Calculated properties

| formula | symmetry | case | functional | volume per atom [A^3/atom] | experiment |
|---|---|---|---|---|---|
| Ti2CO | R3m | - | N12 | 9.7 | - |
| Mg2Rh | C2/c | - | HISS | 16.2 | - |
| AgNi2VS4 | P-42m | +2.4% uniaxial strain along [110] | DFT-r2SCAN | 20.8 | - |
| NbWHfC3 | P3m1 | - | BEEF-vdW | 14.3 | - |
| Ag2Cu | P4/nmm | - | EAM (force field) | 15.6 | - |
| Zn3Cd2In2S8 | F222 | - | DFT-PBEsol | 22.6 | - |
| alpha-N | Pa-3 | under an applied pressure of 4.5 GPa | rev-vdW-DF2 | 14.5 | - |
| LuSi2TaO8 | I-4 | - | r²SCAN+rVV10 | 9.7 | - |
| gamma-TiAl | P4/mmm | - | PET-OMAD-S (machine-learned potential) | 15.8 | - |
| Zr3Sb | Pm-3m | - | rSCAN | 22.0 | - |
| NaAlSe2 | C2/c | -0.8% biaxial strain parallel to (001) | r²SCAN-L | 24.3 | - |
| Mn4Fe2Si5Ge | Imm2 | - | DFT-PBEsol | 13.3 | - |
| Sn6Si3Ge | R3m | under an applied pressure of 3 GPa | DFT-PBEsol | 27.4 | - |
| Mg2NiAu | Fm-3m | - | revTPSS | 15.5 | - |
| MgSc2Se4 spinel | - | - | r²SCAN0 | 24.7 | - |
| theta-Al2O3 | C2/m | - | r²SCAN+rVV10 | 9.3 | volume = 9.37 Å³/atom (diffraction) |
| CoB | Cmcm | - | DFT-HSE06 | 7.5 | CoB (Pnma): volume = 7.86 Å³/atom (diffraction) |
| cubic MgO2 | - | -1.5% biaxial strain parallel to (001) | MS-PBEl | 9.5 | - |
| Ca2PdRh | Fm-3m | - | revTPSS | 20.1 | - |
| TaNbGe | Fmmm | - | r²SCAN+SOC | 16.9 | - |
| Ta3Al5 | Fmm2 | - | AM05 | 16.4 | - |
| YAlSe3 | P3m1 | - | rev-vdW-DF2 | 26.7 | - |
| LaCu4Ag2 | I4/mmm | - | PET-OMAD-S (machine-learned potential) | 16.2 | - |
| BaAs2B2O7 | R32 | - | r²SCAN+D3(BJ)-ATM | 12.7 | - |